With r²SCAN, we obtain for Ag₂SnCl₆ (space group R3̄, no. 148) (remark: doubtful: two programs disagree under PBEsol) a volume of 25.9 Å³/atom. With HSE, we obtain for Ru₂Rh₄In₅Ga (space group I4mm, no. 107) (uniaxial strain ε = +1% along [110]) a volume of 15.9 Å³/atom. With r²SCAN, we obtain for Sr4Ag3AuBi4 (space group Cm) a volume of 30.1 Å³/atom. Calculations on Zn₄SnS₅ (space group I4/mmm, no. 139) with PET-OMAD-S (machine-learned potential) yield a volume of 17.4 Å³/atom. Calculations on Cu₂ZnSiS₂Se₂ (space group Fmm2, no. 42) (under 6 GPa) with SevenNet-l3i5 (machine-learned potential) yield a volume of 18.6 Å³/atom. Calculations on ordered Zr₀.₅Ti₀.₅Si (space group P2₁/m, no. 11) with SevenNet-l3i5 (machine-learned potential) yield a volume of 16.5 Å³/atom. With GGA-PBEsol, we obtain for YScPd₂Ga₂ (space group P3̄m1, no. 164) a volume of 18.1 Å³/atom. With HSE, we obtain for La₂Pd₃Ge (space group R3̄m, no. 166) a volume of 20.0 Å³/atom. Calculations on cubic perovskite BaOsO₃ (under 4 GPa) with HSE yield a volume of 12.5 Å³/atom. Calculations on Ge₂Si (space group Imm2, no. 44) with PET-OMAD-S (machine-learned potential) yield a volume of 21.7 Å³/atom. Calculations on ordered MoSi₀.₅Ge₀.₅ (space group Cmmm, no. 65) with GGA-PBEsol yield a volume of 14.7 Å³/atom. With r²SCAN, we obtain for Pt4AlGa3Ge4 (space group P-43m) (-1% uniaxial strain along [001]) a volume of 17.6 Å³/atom. With HSE, we obtain for MoRuHg (space group I4mm, no. 107) a volume of 16.5 Å³/atom. With PET-MAD-S 1.6 (machine-learned potential), we obtain for SnGe5 (space group Imm2) a volume of 24.9 Å³/atom. With SevenNet-0 (machine-learned potential), we obtain for PdS₂F (space group C222₁, no. 20) a volume of 16.3 Å³/atom. With HSE, we obtain for Li₅InF₈ (space group I4̄m2, no. 119) a volume of 9.6 Å³/atom. In experiments on unstrained AuIn2 (Fm-3m), the volume is 22.91 Å³/atom (diffraction). With optB88-vdW, we obtain for AuIn₂ (space group Fm3̄m, no. 225) (uniaxial strain ε = +1.5% along [110]) a volume of 25.4 Å³/atom. Calculations on Cs2MgI2Cl2 (space group I4/mmm) (-1.5% uniaxial strain along [100]) with HSE yield a volume of 37.9 Å³/atom. With WC, we obtain for BaLaCu₂Sb₂ (space group P3̄m1, no. 164) a volume of 26.1 Å³/atom. Calculations on Ag5Al3 (space group P4/mmm) with MS-B86bl yield a volume of 16.3 Å³/atom. With r²SCAN, we obtain for In₃N₂P (space group P3m1, no. 156) a volume of 18.6 Å³/atom. With r2SCAN+D3(BJ)-ATM, we obtain for ZrSe (space group P4/nmm, no. 129) a volume of 20.4 Å³/atom. With PET-MAD-S 1.6 (machine-learned potential), we obtain for GaAl4P2As3 (space group Imm2) a volume of 21.9 Å³/atom. With r2SCAN+rVV10, we obtain for Pb₃CdSnS₅ (space group R3m, no. 160) (uniaxial strain ε = -0.5% along [0001]) a volume of 24.4 Å³/atom. Calculations on ordered In₀.₅Ga₀.₅P (space group P3m1, no. 156) with SevenNet-0+D3(BJ) (machine-learned potential) yield a volume of 22.7 Å³/atom. With GGA-PBEsol, we obtain for Ti₂Al (space group P6₃/mmc, no. 194) a volume of 16.1 Å³/atom. With r²SCAN, we obtain for RbNaSe (space group P4/nmm, no. 129) a volume of 31.0 Å³/atom. With r2SCAN+D3(BJ)-ATM, we obtain for Ca2Pd2Mg (space group Immm) a volume of 22.3 Å³/atom. In the lab, PtAs2 (Pa-3) shows a volume of 17.70 Å³/atom (diffraction). Calculations on PtAs₂ (space group Pa3̄, no. 205) with GGA-PBEsol yield a volume of 17.8 Å³/atom. With GGA-PBEsol, we obtain for AgAlSTe (space group I212121) a volume of 24.9 Å³/atom. With GGA-PBEsol, we obtain for BaSr₂Zr₃O₉ (space group P4/mmm, no. 123) a volume of 14.3 Å³/atom. Calculations on Y₂Ag₂TeSe₃ (space group Cm, no. 8) with PET-MAD-S 1.6 (machine-learned potential) yield a volume of 25.8 Å³/atom.